Computed values

compound; space group; case; method; remark; result; experiment
ordered Sn0.25Si0.75C; Pmm2; -; PET-MAD-S 1.6 (machine-learned potential); -; mean atomic volume 11.6 Å³/atom; -
BaSrTi2O6; Amm2; -; DFT (LDA); without LO-TO splitting; highest phonon wavenumber at q = 0 (without LO–TO splitting) 743 cm-1; -
CSn2N4; Pm; -; PET-OMat-S (machine-learned potential); -; min. optical phonon freq. at Γ (imag. as negative) -700.0 cm-1; -
layered LiNiO2; R-3m; biaxial ε_∥ = +1.6%, (0001) plane; WC; -; "electronic density of states near the Fermi level (within about 0.2 eV) 0.586 states/eV per atom; mean Fermi speed 1.586 10⁵ m/s; degree of spin polarisation around E_F 99.96 %; largest local magnetic moment (spin contribution) 0.768 Bohr magnetons"; -
ordered Ge0.75Si0.25; P-3m1; biaxial ε_∥ = -1%, (11-20) plane; PET-OMAD-S (machine-learned potential); without LO-TO splitting; highest phonon wavenumber at q = 0 (without LO–TO splitting) 392 cm-1; -
Mg3Sn2O5; Immm; -; DFT-PBE; without LO-TO splitting; highest phonon wavenumber at q = 0 (without LO–TO splitting) 554 cm-1; -
SnPt3S2Se6; -; two-dimensional crystal, +1.6% uniaxial strain along the shortest lattice vector, other dimensions fixed; PET-OMat-S (machine-learned potential); -; "E_strained − E_unstrained 2.241 meV/atom; uniaxial stress (tension positive) 1.091 N/m"; -
Mn2CoNi; Pmmm; biaxial ε_∥ = +0.75%, (100) plane; DFT-PBEsol; -; "electronic density of states near the Fermi level (within about 0.4 eV) 1.323 states/eV per atom; degree of spin polarisation around E_F -8.49 %; largest local magnetic moment (spin contribution) 2.574 Bohr magnetons"; -
baddeleyite TiO2; -; biaxial ε_∥ = +0.8%, (001) plane; PET-OMat-S (machine-learned potential); -; mean atomic volume 10.1 Å³/atom; unstrained TiO2 (P21/c): volume 8.68 Å³/atom (diffraction)
NiV3O6F2; Amm2; -; PBE+U; -; largest local magnetic moment (spin contribution) 1.790 Bohr magnetons; -
NbAs2; I4/mmm; -; PBE+D3(BJ); doubtful; mean Fermi speed 8.120 10⁵ m/s; -
ordered GeS0.5Se0.5; Pm; biaxial ε_∥ = +1%, (001) plane; rVV10; -; calculated E_gap 1.15 eV; unstrained GeS0.5Se0.5 (alloy, Pnma): band gap 1.28 eV (optical absorption)
willemite-II Si3N4; -; ε_[111] = +1%, uniaxial; PET-OMAD-S (machine-learned potential); without LO-TO splitting; highest phonon wavenumber at q = 0 (without LO–TO splitting) 905 cm-1; unstrained Si3N4 (beta, P63/m): highest zone-centre phonon 1045 cm⁻¹ (ceramic, 300 K, micro-Raman)
PbCdS2; P4/mmm; pressurized to 1.5 GPa; BLYP; -; calculated E_gap 0.00 eV; -
GeCSi2O8; C2; -; PBE0@PBE; -; calculated E_gap 7.57 eV; -
Ti3Pt3GeSi2; P-62m; biaxial ε_∥ = +1%, (0001) plane; PET-OMat-S (machine-learned potential); -; "E_strained − E_unstrained 1.842 meV/atom; ⟨σ_∥⟩ (tension positive) 1.779 GPa"; -
wurtzite SnC; -; -; HSE06@PBE; -; calculated E_gap 1.73 eV; -
Sc2LuAlO6; P-6m2; -; DFT-r2SCAN; -; "a-axis lattice constant 3.422 Å; c 11.78 Å; density ρ 5.392 g/cm3; mean nearest-neighbour (NN) spacing 2.007 Å; minimum first-shell coordination distance d_min of Al 1.798 Å; maximum first-shell bond length around aluminum 1.976 Å"; -
ordered Hf0.5Zr0.5O2; Pc; pressurized to 10 GPa; DFT-PBEsol; -; hole eff. mass (directional harmonic avg.) 1.576 m_e; -
MnFe4Pd2Ni3; P4mm; ε_[100] = +0.75%, uniaxial; PET-OMat-S (machine-learned potential); -; "E_strained − E_unstrained 0.481 meV/atom; tension-positive uniaxial stress 1.654 GPa"; -
cubic perovskite BaTiO3; -; ε_[110] = +1%, uniaxial; vdW-DF-C09; -; "hole eff. mass (directional harmonic avg.) 1.108 m_e; E_strained − E_unstrained 1.208 meV/atom; tension-positive uniaxial stress 3.067 GPa"; -
CuCl2; -; two-dimensional crystal, in-plane uniaxial ε = -1.5%, ⊥ shortest lattice translation; DFT-PBE; doubtful; total magnetic moment per atom 0.04 μB/atom; -
CdCl2; -; sheet, +2% uniaxial strain in its plane, at right angles to a shortest lattice vector; DFT (LDA); without LO-TO splitting; highest phonon wavenumber at q = 0 (without LO–TO splitting) 238 cm-1; -
Ti3Ta2Nb3C4; P3m1; -; AM05; -; mean atomic volume 13.3 Å³/atom; -